Calculated properties

r²SCAN predicts that Sn4NiDy [Cmmm, no. 65] has a formation energy of -0.27 eV atom⁻¹. r²SCAN gives Mg2AlB4O [R-3m] an average volume per atom of 9.6 A^3/atom. r²SCAN predicts that Al3Ru [Pm-3m, no. 221] has a modulus of rigidity (G) of 75 GPa and a tensile modulus of 194 GPa. r²SCAN gives the Mo3Ta(011) surface [Imma, no. 74] an E_surf of 3.30 J m⁻². HSE06 predicts that Au3GdO6 [P-3m1, no. 164] has a calculated band gap of 3.23 eV. r2SCAN+rVV10 gives the GaZn3Pt4(100) surface [Pmmm, no. 47] a work function Φ of 4.58 eV. phonons at Γ and the response to a field (r2SCAN) predicts that CuAuWTe4 [Ama2] has a static dielectric constant εs (AMSET input) of 10.4 and an effective PO phonon energy ħω_PO of 13 meV. r²SCAN gives the CuNi2Mn3(0001) surface [P-3m1, no. 164] an E_surf of 1.85 J m⁻². r²SCAN predicts that CaSrNaGeN3 [C2/m, no. 12] has an average volume per atom of 14.9 A^3/atom. r2SCAN0 gives pyrochlore-type Sc2Si2O7 a formation energy of -3.46 eV atom⁻¹. r²SCAN gives La2Si2O [Pmmn, no. 59] a formation energy of -1.67 eV atom⁻¹. r2SCAN+U with independent particles and r2SCAN+U's gap, at long wavelengths predicts that monoclinic CuO [C2/c, no. 15] has a zero-frequency birefringence at the independent-particle level of 0.443 and a long-wavelength refractive index (IPA) of 2.59. Measurements on it find a size of the birefringence of 0.54 (tenorite, single crystal) and a refractive index of 2.63 (at 589 nm, 298 K). r2SCAN, Reuss's bound at 300 K predicts that IrSc6O12 [R-3, no. 148] has a BR (300 K, r2SCAN) of 171.2 GPa. r2SCAN+rVV10 predicts that Ta9RhO24 [P1, no. 1] has a ρ_calc of 8.83 g/cm³, a formation energy with respect to competing phases of 14 meV atom⁻¹ and an atomization energy per atom of 7.35 eV atom⁻¹. r²SCAN predicts that LiCaPO4 [P31c] has a formation energy of -2.92 eV atom⁻¹. Boltzmann equation in r2SCAN gives CaAlTiN3 [P21] a fractional contribution of intermode tunnelling to κph at T = 300 K from the phonon Boltzmann equation in r2SCAN of 1.53 %, a ratio of largest to smallest principal lattice thermal conductivity at 300 K from the phonon Boltzmann equation at the r²SCAN level of 1.21, a minimum principal component of κph(300 K) from the BTE at the r²SCAN level of 15.16 W m⁻¹ K⁻¹, a mean relative phonon linewidth at 300 K (BTE, r2SCAN) of 0.86 % and an average lattice thermal conductivity at 300 K (r2SCAN) of 16.6 W m⁻¹ K⁻¹. HSE06 predicts that hexagonal MnK2F6 has a maximum phonon frequency ω_max at Γ (HSE06, no NAC) of 685 cm-1, a HSE06 differential Raman cross section per unit volume of the most intense peak above 50 cm⁻¹ of 53.2 10⁻⁹ per cm and steradian, a HSE06 differential Raman cross section per unit volume summed over all non-LO lines above 50 cm⁻¹ of 166.7 10⁻⁹ per cm and steradian, an area of the most intense Raman band as a percentage of the total spectral area (HSE06) of 32 % and a dominant Raman peak frequency from the HSE06 hybrid functional of 607 cm-1. r²SCAN gives the ScLiGe(11-21) surface [P-62m, no. 189] an E_surf of 1.25 J m⁻². QSGW with the vertex predicts that 2H-MoSe2 has a QP energy gap at the vertex-corrected QSGW level of 1.32 eV and a minimum direct band gap from QSGW with vertex corrections of 1.65 eV. Measurements on it find a band gap of 1.1 eV (indirect) and a smallest direct gap of 1.42 eV (bulk). perturbation theory (r2SCAN) predicts that rhombohedral GeTe (temperature: 300, bands: hse06, carriers: holes, doping: 19) has a high-frequency dielectric constant used as input to AMSET of 36.9. AMSET (on r2SCAN's bands) gives Al4ZnCdO8 [F-43m, no. 216] (wavelength: 213, thickness: 1000, diameter: 30, bias: 2, gap: HSE06, bands: semilocal) a μe in the photodiode of 206.9 cm²/Vs and a μp in the photodiode of 14.7 cm²/Vs. r²SCAN predicts that Co2Fe19Ta19Zr2Sr8Sb21S8 [P3m1, no. 156] has an average volume per atom of 19.4 A^3/atom. r²SCAN predicts that Be3MgSe4 [I-42m, no. 121] (temperature: 300) has a c-axis phonon thermal conductivity κph at T = 300 K (Boltzmann transport equation, r²SCAN meta-GGA) of 25.54 W m⁻¹ K⁻¹. Boltzmann equation in PET-MAD, on a structure that the potential relaxed and DFT didn't predicts that TiGe2O6 [P42/mnm, no. 136] (temperature: 300) has a coherence fraction κC/κL at 300 K (MLIP, BTE) of 4.00 %, a four-phonon scattering fraction for heat-carrying phonons at 300 K (BTE, MLIP) of 4.0 %, a phonon MFP at 50% of cumulative κL at 300 K from the Boltzmann transport equation with an MLIP of 50.9 nm, a lattice thermal conductivity along the a axis at 300 K from the Boltzmann transport equation with a machine learning interatomic potential of 17.79 W m⁻¹ K⁻¹, a lattice thermal conductivity along the b axis at 300 K from the Boltzmann transport equation with a machine-learning potential of 17.79 W m⁻¹ K⁻¹ and a MLIP-based BTE lattice thermal conductivity along c at 300 K of 23.95 W m⁻¹ K⁻¹. r²SCAN predicts that PbSbTe3 [Cm, no. 8] has a formation energy of -0.19 eV atom⁻¹. r²SCAN gives CaTa2Si4O14 [Pmc21] an average volume per atom of 14.1 A^3/atom. PBEsol predicts that half-Heusler CuMgSb has an average volume per atom of 19.5 A^3/atom. In the lab, it shows a volume of 19.55 Å³/atom (diffraction). r²SCAN predicts that Ti2InC [P63/mmc] (spin-orbit: if heavy) has a phonon-limited resistivity along the most conductive direction at 300 K of 8.65 μΩ·cm, a ratio of the resistivity along the least conductive direction to that along the most conductive of 4.91, a r2SCAN Ziman electron-phonon resistivity at 77 K, SOC-corrected where applicable of 1.03 μΩ·cm, a phonon-limited TCR at 300 K (r2SCAN, including any SOC correction) of 0.431 % per K, a τ_Drude (300 K, r2SCAN, SOC-corrected where applicable) of 31.7 fs and an ωp (r2SCAN + SOC correction, if any) of 3.62 eV. optB86b-vdW gives ReB2 [R-3m, no. 166] an average volume per atom of 9.2 A^3/atom. In the lab, ReB2 (P63/mmc) shows a volume of 9.08 Å³/atom (diffraction). r2SCAN+U predicts that VIrO4 [I41md, no. 109] (NM calculation) has a calculated direct gap Eg^dir of 0.25 eV. r²SCAN predicts that Mg5Ag2Sb4 [P-42m] has a net magnetic moment μ of 0.00 μ_B/atom. r²SCAN predicts that the Ru2B(20-21) surface [P63/mmc, no. 194] has an E_surf of 2.90 J m⁻².